Ir1 K1 La1 O4 (space group No. 107), -0.75% equibiaxial strain in (110); GGA-PBEsol; D(E) averaged from about 0.2 eV below to about 0.2 eV above E_F 0.518 states/eV per atom; E_strained − E_unstrained 1.271 meV per atom; direction-averaged in-plane stress σ_ip (positive for tension) -1.911 GPa
ScWC2 (space group P63/mmc); BLYP; volume per atom 11.6 Å³ per atom
PtIn2 (space group Fm-3m); GGA-PBEsol; D(E) averaged from about 0.2 eV below to about 0.2 eV above E_F 0.376 states/eV per atom; average Fermi velocity 11.51 10⁵ m/s; Voigt–Reuss–Hill shear modulus 30.66 GPa; Young's modulus E in the Hill approximation 84.14 GPa; elastic tensor component C11 147.0 GPa; elastic tensor component C12 91.19 GPa
Ag2 Co1 Sn1 (space group No. 6); GGA-PBEsol; magnetic moment per atom 0.34 Bohr magnetons per atom
Mo1 Si4 Ti1 (space group No. 38), +3% equibiaxial strain in (001); PET-MAD-S 1.6 (machine-learned potential); volume per atom 14.3 Å³ per atom
Zr2InC MAX phase, -2% uniaxial strain parallel to [0001]; r²SCAN; volume per atom 18.2 Å³ per atom
Re1 W3 (space group No. 10); GGA-PBEsol; shear sound speed (polycrystalline) 2.785 km s⁻¹; elastic Debye temperature θ_D 372.3 K; vs experimental value: W0.75Re0.25 (alloy, A2 (bcc), Im-3m): Debye temperature 351 K (calorimetric, low-temperature limit)
Bi1 Br3 (space group No. 176); BLYP (remark: doubtful: it relaxed to a cell whose proportions differ from the given one's by over 8%); calculated minimum direct band gap 2.924 eV
As1 Ga3 In1 Sb3 (space group No. 156); r²SCAN+rVV10; D(E) averaged from about 0.2 eV below to about 0.2 eV above E_F 0.043 states/eV per atom
Al2 Co1 (space group No. 164), AFM, alternating (0001) planes; DFT-LDA; volume per atom 13.0 Å³ per atom
Cd1 Hg1 S1 Se1 (space group No. 156); GGA-PBEsol; lowest zone-centre optic mode frequency (negative when imaginary) 28.19 cm^-1
Al1 Cu1 O6 Sn2 (space group No. 146); r²SCAN (remark: doubtful: it includes the strain energy of another functional's geometry); heat of formation -1.82 eV atom⁻¹
Ga1 In1 Se3 (space group No. 194); GGA-PBEsol (remark: without LO-TO splitting); highest Γ-point phonon frequency 259 cm^-1
Al3 Cu3 Ni2 (space group No. 12), +1.5% equibiaxial strain in (010); GGA-PBEsol; D(E) averaged from about 0.2 eV below to about 0.2 eV above E_F 0.349 states/eV per atom; E_strained − E_unstrained 3.031 meV per atom; direction-averaged in-plane stress σ_ip (positive for tension) 2.494 GPa
Cr3 N4 W1 (space group No. 187); LDA (VWN) (remark: doubtful); D(E) averaged from about 0.2 eV below to about 0.2 eV above E_F 0.700 states/eV per atom
Ge1 Si1 V1 Zr1 (space group No. 25); DFT-LDA; cell length a 3.583 Å; cell length b 7.247 Å; c 4.803 Å; crystal density 6.468 g/cc; mean distance to the closest neighbouring atom 2.538 Å
columbite TiO2, -0.5% equibiaxial strain in (001); GGA-PBEsol; volume per atom 10.1 Å³ per atom; vs experimental value: unstrained TiO2 (P42/mnm): volume 10.41 Å³/atom (diffraction)
Ge1 N2 Zn1 (space group No. 160); PW91 (remark: without LO-TO splitting); highest Γ-point phonon frequency 746 cm^-1; vs experimental value: Ge1 N2 Zn1 (Pna21): highest zone-centre phonon 785.9 cm⁻¹ (single crystal, polarized micro-Raman)
MnFe3 (space group P2/m), +3.38% shear strain between [001] and [010]; MS2; magnetic moment per atom 1.75 Bohr magnetons per atom
N1 Sr2 (space group No. 166); MACE-MPA-0 (machine-learned potential) (remark: doubtful: it includes the strain energy of another functional's geometry); heat of formation -0.59 eV atom⁻¹
Hf2 Se8 Sn1 Zr1, 2D slab; GGA-PBEsol; WF 5.67 eV
MoN (space group P63/mmc), +1.6% uniaxial strain along [11-20]; GGA-PBEsol; volume per atom 9.9 Å³ per atom; vs experimental value: unstrained MoN (P63mc): volume 10.01 Å³/atom (diffraction)
Cu3 Fe1 Zr2 (space group No. 166), cell parameters taken from Zr2FePt3; WC; magnetic moment per atom 0.07 Bohr magnetons per atom
Ge1 Hf2 O8 Sn1 (space group No. 8); mBJ; effective mass of electrons 0.58 m0
ordered Cd0.75Hg0.25Se (space group No. 215); GGA-PBEsol; bulk modulus B 53 GPa
ordered Hf0.5Zr0.5O2 (space group No. 166); r²SCAN; heat of formation -3.71 eV atom⁻¹
In5N2Sb3 (space group I-4m2), +1.6% biaxial strain in the (001) plane; GGA-PBE; D(E) averaged from about 0.2 eV below to about 0.2 eV above E_F 0.352 states/eV per atom; E_strained − E_unstrained 1.664 meV per atom; direction-averaged in-plane stress σ_ip (positive for tension) 0.651 GPa
Al1 C4 Hf6 Si1 (space group No. 187), cell parameters taken from Ti6AlSiC4; WC; D(E) averaged from about 0.4 eV below to about 0.4 eV above E_F 0.264 states/eV per atom
Al1 O3 Sc1 (space group No. 161); GGA-PBE; heat of formation -3.29 eV atom⁻¹
Ge1 Si1 Ta1 (space group No. 107), -1% uniaxial strain parallel to [110]; GGA-PBE; volume per atom 15.5 Å³ per atom
Ge1 O4 Ti1 (space group No. 30); LAK (remark: doubtful); m_h* (harmonic average over directions) 2.128 m0
Fe1 Ni5 (space group No. 164), +1.2% uniaxial strain parallel to [0001]; GGA-PBE; cell length a 2.489 Å; c 12.40 Å; crystal density 8.717 g/cc; mean distance to the closest neighbouring atom 2.489 Å; minimum first-shell coordination distance d_min of Fe 2.489 Å; maximum distance from Fe to its first-shell neighbors 2.524 Å